When Cd2I3Cl3 (C2) (+3% biaxial strain in the (001) plane) is calculated with GGA-PBEsol (remark: doubtful), the cell parameter a is 12.99 angstrom, the cell length b is 6.675 angstrom, the lattice parameter c is 10.23 angstrom and the εzz (z normal to the (001) plane) is -2.319 %.
When intermetallic CuAl7 (C2/m) is calculated with r²SCAN, the cell parameter a is 9.660 angstrom, the cell length b is 5.592 angstrom, the lattice parameter c is 4.802 angstrom, the density is 3.426 g cm⁻³, the mean nearest-neighbour (NN) spacing is 2.747 angstrom and the ∠(a, c) of the conventional cell is 109.4 °.
When HfPt2Se6 (P-3m1) (at 8 GPa) is calculated with r2SCAN+D3(BJ), the cell parameter a is 3.662 angstrom, the lattice parameter c is 15.24 angstrom, the density is 9.780 g cm⁻³, the mean nearest-neighbour (NN) spacing is 2.527 angstrom and the average of the 6 shortest interatomic distances from the Hf site is 2.631 angstrom.
Experiment gives InTe (tetragonal, I4/mcm) a density of 6.29 g/cm³. We ran r2SCAN+D3(BJ) on InTe (indium telluride) (C2/m) and found that its cell parameter a is 7.491 angstrom, its cell length b is 4.325 angstrom, its lattice parameter c is 9.260 angstrom, its density is 5.574 g cm⁻³, its mean nearest-neighbour (NN) spacing is 2.812 angstrom and its average distance from Te to its 3 nearest neighbors is 2.848 angstrom.
As measured, unstrained BaCO3 (witherite, Pnma) has a density of 4.308 g/cm³ (calculated from unit cell). We ran HSE06 on BaCO3 (R3m) (-1% biaxial strain in the (0001) plane) and found that its cell parameter a is 5.282 angstrom, its lattice parameter c is 9.437 angstrom, its density is 4.311 g cm⁻³, its mean nearest-neighbour (NN) spacing is 1.575 angstrom, its shortest Ba–neighbor distance in the first coordination shell is 2.732 angstrom and its maximum first-shell bond length around barium is 2.856 angstrom.
In experiments on Sr2BN2Br (R-3m), a = 4.117 Å (powder X-ray diffraction). In experiments on Sr2BN2Br (trigonal), the density is 3.77 g/cm³ (X-ray density). When Sr2BN2Br (R-3m) is calculated with r²SCAN, the cell parameter a is 4.126 angstrom, the lattice parameter c is 26.63 angstrom, the density is 3.731 g cm⁻³ and the mean nearest-neighbour (NN) spacing is 2.060 angstrom.
When Ac2Lu2Te5S (Cm) (-1.6% biaxial strain in the (010) plane) is calculated with r²SCAN, the cell parameter a is 13.74 angstrom, the cell length b is 4.352 angstrom, the lattice parameter c is 10.80 angstrom, the density is 7.582 g cm⁻³, the mean nearest-neighbour (NN) spacing is 2.980 angstrom and the shortest Te–neighbor distance in the first coordination shell is 2.895 angstrom.
We ran r²SCAN on MgIrGa (I4mm) (+2% biaxial strain in the (001) plane) and found that its cell parameter a is 3.227 angstrom, its lattice parameter c is 8.844 angstrom, its density is 10.32 g cm⁻³, its mean nearest-neighbour (NN) spacing is 2.659 angstrom, its shortest Ga–neighbor distance in the first coordination shell is 2.614 angstrom and its εzz (z normal to the (001) plane) is -2.514 %.
When unstrained InN (wurtzite, P63mc) is measured, a = 3.54, c = 5.71 Å and the density is 6.78 g/cm³. When wurtzite InN (-1.5% uniaxial strain along [1-100]) is calculated with r²SCAN, the cell parameter a is 3.517 angstrom, the lattice parameter c is 5.748 angstrom, the density is 6.877 g cm⁻³, the mean nearest-neighbour (NN) spacing is 2.157 angstrom, the shortest N–neighbor distance in the first coordination shell is 2.157 angstrom and the maximum first-shell bond length around nitrogen is 2.171 angstrom.
We ran r²SCAN on Mg2Cd4S3Se3 (P3m1) (at 1.5 GPa) and found that its cell parameter a is 4.171 angstrom, its lattice parameter c is 20.34 angstrom, its density is 4.505 g cm⁻³, its mean nearest-neighbour (NN) spacing is 2.523 angstrom, its shortest Mg–neighbor distance in the first coordination shell is 2.432 angstrom and its maximum first-shell bond length around magnesium is 2.557 angstrom.
When intermetallic ScIr2In (P4/mmm) is calculated with r²SCAN, the cell parameter a is 4.336 angstrom, the lattice parameter c is 3.511 angstrom, the density is 13.69 g cm⁻³ and the mean nearest-neighbour (NN) spacing is 2.790 angstrom.
We ran r²SCAN on RbK2NaBr4 (rubidium potassium sodium bromide) (P2/m) (+3% biaxial strain in the (001) plane) and found that its cell parameter a is 8.245 angstrom, its cell length b is 4.767 angstrom, its lattice parameter c is 7.854 angstrom, its density is 2.906 g cm⁻³, its mean nearest-neighbour (NN) spacing is 3.247 angstrom and its shortest Br–neighbor distance in the first coordination shell is 3.171 angstrom.
When intermetallic Cr2Mn3Al (P4/mmm) is calculated with r²SCAN, the cell parameter a is 2.809 angstrom, the lattice parameter c is 8.530 angstrom, the density is 7.298 g cm⁻³, the mean nearest-neighbour (NN) spacing is 2.397 angstrom, the shortest Cr–neighbor distance in the first coordination shell is 2.349 angstrom and the maximum first-shell bond length around chromium is 2.453 angstrom.
When MgCdZn2O4 (magnesium cadmium zinc oxide) (I-4m2) (+3% biaxial strain in the (001) plane) is calculated with r²SCAN, the cell parameter a is 4.570 angstrom, the lattice parameter c is 8.444 angstrom, the density is 6.243 g cm⁻³, the mean nearest-neighbour (NN) spacing is 2.075 angstrom, the shortest Cd–neighbor distance in the first coordination shell is 2.252 angstrom and the maximum first-shell bond length around cadmium is 2.285 angstrom.
We ran r²SCAN on In4N3Sb (Pmm2) and found that its cell parameter a is 3.550 angstrom, its cell length b is 7.950 angstrom, its lattice parameter c is 5.414 angstrom, its density is 6.772 g cm⁻³, its mean nearest-neighbour (NN) spacing is 2.265 angstrom and its average distance from N to its 4 nearest neighbors is 2.204 angstrom.
When intermetallic ZrRu4Al3 (P4/mmm) is calculated with r²SCAN, the cell parameter a is 4.325 angstrom, the lattice parameter c is 6.119 angstrom, the density is 8.362 g cm⁻³ and the mean nearest-neighbour (NN) spacing is 2.627 angstrom.
We ran HSE06 on Ge5Si (I-4m2) (+0.8% biaxial strain in the (001) plane) and found that its cell parameter a is 4.011 angstrom, its lattice parameter c is 16.81 angstrom, its density is 4.804 g cm⁻³, its mean nearest-neighbour (NN) spacing is 2.440 angstrom, its shortest Ge–neighbor distance in the first coordination shell is 2.423 angstrom and its maximum first-shell bond length around germanium is 2.460 angstrom.
We ran r²SCAN on LiZrNO (P-6m2) and found that its cell parameter a is 3.649 angstrom, its lattice parameter c is 4.231 angstrom, its density is 4.361 g cm⁻³ and its mean nearest-neighbour (NN) spacing is 2.107 angstrom.
When GaAl3AsSb3 (Amm2) (at 1 GPa) is calculated with HSE06, the cell parameter a is 4.258 angstrom, the cell length b is 8.511 angstrom, the lattice parameter c is 12.02 angstrom, the density is 4.505 g cm⁻³, the mean nearest-neighbour (NN) spacing is 2.561 angstrom and the shortest Sb–neighbor distance in the first coordination shell is 2.611 angstrom.
Experimentally, SiSe2 (Ibam) has a density of 3.65 g/cm³. When SiSe2 (C222) is calculated with rev-vdW-DF2, the cell parameter a is 5.054 angstrom, the cell length b is 5.068 angstrom, the lattice parameter c is 5.858 angstrom, the density is 4.117 g cm⁻³ and the mean nearest-neighbour (NN) spacing is 2.323 angstrom.
When intermetallic NbWMo (P3m1) is calculated with r²SCAN, the cell parameter a is 4.522 angstrom, the lattice parameter c is 2.777 angstrom, the density is 12.59 g cm⁻³ and the mean nearest-neighbour (NN) spacing is 2.762 angstrom.
We ran r²SCAN on FrTl2NbS4 (francium thallium niobium sulfide) (I-42m) and found that its cell parameter a is 7.782 angstrom, its lattice parameter c is 8.612 angstrom, its density is 5.431 g cm⁻³, its mean nearest-neighbour (NN) spacing is 2.664 angstrom and its avg. NN distance (S) is 2.287 angstrom.
Experiment gives unstrained SiO2 (hexagonal) a density of 2650 kg/m³ (298 K). Experiment gives unstrained SiO2 (β-cristobalite, I-42d) a = 5.07, c = 7.17 Å. We ran HSE06 on beta-cristobalite SiO2 (I-42d) (+0.8% biaxial strain in the (001) plane) and found that its cell parameter a is 5.075 angstrom, its lattice parameter c is 7.305 angstrom, its density is 2.121 g cm⁻³, its mean nearest-neighbour (NN) spacing is 1.609 angstrom, its shortest Si–neighbor distance in the first coordination shell is 1.609 angstrom and its maximum first-shell bond length around silicon is 1.609 angstrom.
We ran r²SCAN on SnSi3Ge4 (P3m1) and found that its cell parameter a is 4.013 angstrom, its lattice parameter c is 13.25 angstrom, its density is 4.435 g cm⁻³ and its mean nearest-neighbour (NN) spacing is 2.441 angstrom.
When GaAl3N4 (gallium aluminum nitride) (P-4m2) (-1.2% biaxial strain in the (001) plane) is calculated with r²SCAN, the cell parameter a is 3.078 angstrom, the lattice parameter c is 8.899 angstrom, the density is 4.072 g cm⁻³, the mean nearest-neighbour (NN) spacing is 1.891 angstrom, the shortest Al–neighbor distance in the first coordination shell is 1.880 angstrom and the maximum first-shell bond length around aluminum is 1.889 angstrom.
When Co2HfGe2 (cobalt hafnium germanide) (I4/mmm) is calculated with r²SCAN, the cell parameter a is 3.775 angstrom, the lattice parameter c is 9.939 angstrom, the density is 10.36 g cm⁻³ and the mean nearest-neighbour (NN) spacing is 2.410 angstrom.
When Cd3SeTe2 (P3m1) is calculated with r²SCAN, the cell parameter a is 4.539 angstrom, the lattice parameter c is 11.11 angstrom, the density is 5.624 g cm⁻³ and the mean nearest-neighbour (NN) spacing is 2.746 angstrom.
When LiYI4 (C2/m) is calculated with HSE06+D3, the cell parameter a is 16.07 angstrom, the cell length b is 4.324 angstrom, the lattice parameter c is 7.425 angstrom, the density is 4.378 g cm⁻³, the mean nearest-neighbour (NN) spacing is 2.998 angstrom and the ∠(a, c) of the conventional cell is 117.4 °.
We ran r²SCAN on BaMg2PtAu (I4mm) and found that its cell parameter a is 4.410 angstrom, its lattice parameter c is 12.29 angstrom, its density is 8.033 g cm⁻³ and its mean nearest-neighbour (NN) spacing is 2.861 angstrom.
We ran HSE06 on Pb4Cd2Se5Te (P-3m1) (+0.75% biaxial strain in the (0001) plane) and found that its cell parameter a is 4.327 angstrom, its lattice parameter c is 20.86 angstrom, its density is 7.738 g cm⁻³, its mean nearest-neighbour (NN) spacing is 3.019 angstrom, its shortest Te–neighbor distance in the first coordination shell is 3.041 angstrom and its maximum first-shell bond length around tellurium is 3.041 angstrom.
When Ba4SrTe5 (barium strontium telluride) (R-3m) is calculated with r²SCAN, the cell parameter a is 4.943 angstrom, the lattice parameter c is 60.59 angstrom, the density is 4.955 g cm⁻³ and the mean nearest-neighbour (NN) spacing is 3.485 angstrom.
When AsSeCl (P21/m) is calculated with r2SCAN+D3(BJ), the cell parameter a is 6.162 angstrom, the cell length b is 3.723 angstrom, the lattice parameter c is 6.438 angstrom, the density is 4.257 g cm⁻³, the mean nearest-neighbour (NN) spacing is 2.554 angstrom and the average distance from Se to its 3 nearest neighbors is 2.556 angstrom.